{"formula": "wurtzite boron phosphide", "xc": "PBE+rVV10L", "mean atomic volume [Å^3/atom]": 12, "lab value": "BP (F-43m): volume = 11.68 Å³/atom (diffraction)"}
{"formula": "lonsdaleite (carbon)", "sg": "P6_3/mmc, no. 194", "xc": "DFT (PBEsol)", "bulk modulus K [GPa]": 451, "lab value": "C (diamond, Fd-3m): bulk modulus = 443 GPa"}
{"formula": "rock-salt TaC", "sg": "Fm-3m", "xc": "DFT (PBE)", "mean atomic volume [Å^3/atom]": 11, "lab value": "volume = 11.04 Å³/atom (diffraction)"}
{"formula": "Cu3Ni", "sg": "P-6m2, no. 187", "xc": "DFT (PBE)", "density of states within about 0.2 eV of the Fermi energy [states/eV per atom]": 0.506, "average vF [10⁵ m/s]": 5.512}
{"formula": "ordered In0.5Al0.5Sb", "sg": "P-4m2, no. 115", "xc": "DFT-LDA", "direction-averaged hole mass mh (harmonic mean) [m_e]": 0.062}
{"formula": "Si3C5", "sg": "P-43m", "xc": "PET-OMAD-S (machine-learned potential)", "Voigt–Reuss–Hill shear modulus [GPa]": 230.1, "VRH Young's modulus [GPa]": 519.1, "highest phonon frequency at q = 0 for the cell used in the calculation [cm⁻¹]": 910.8, "ΔH_mix from the Fd-3m end members Si and C [meV/atom]": 141.0, "ν (Hill average)": 0.128, "calculated Vickers hardness (empirical relation) [GPa]": 34.75}
{"formula": "ScGa2AlN4", "sg": "P-42m", "xc": "rSCAN", "CBM effective mass [m_e]": 0.28}
{"formula": "ZnTe", "sg": "F-43m", "case": "+1% biaxial strain in the (001) plane", "xc": "DFT (PBEsol)", "aggregate compressional wave velocity VP [km s⁻¹]": 3.793, "polycrystalline transverse sound velocity [km s⁻¹]": 2.053, "Debye temperature (elastic) [K]": 224.3, "lab value": "unstrained ZnTe (F-43m): longitudinal speed of sound = 3.8 km/s (298 K), Debye temperature = 220 K"}
{"formula": "AgMo3", "sg": "Pm-3m, no. 221", "xc": "PET-OMat-S (machine-learned potential)", "bulk modulus K [GPa]": 204}
{"formula": "AlMoNbC", "sg": "P-6m2, no. 187", "xc": "SevenNet-0 (machine-learned potential)", "mean atomic volume [Å^3/atom]": 14}
{"formula": "cubic ruthenium diselenide", "xc": "DFT (PBE)", "theoretical lowest direct bandgap [eV]": 0.598}
{"formula": "VTa2N3", "sg": "P-6m2, no. 187", "xc": "r2SCAN meta-GGA", "remark": "doubtful", "density of states within about 0.2 eV of the Fermi energy [states/eV per atom]": 0.053}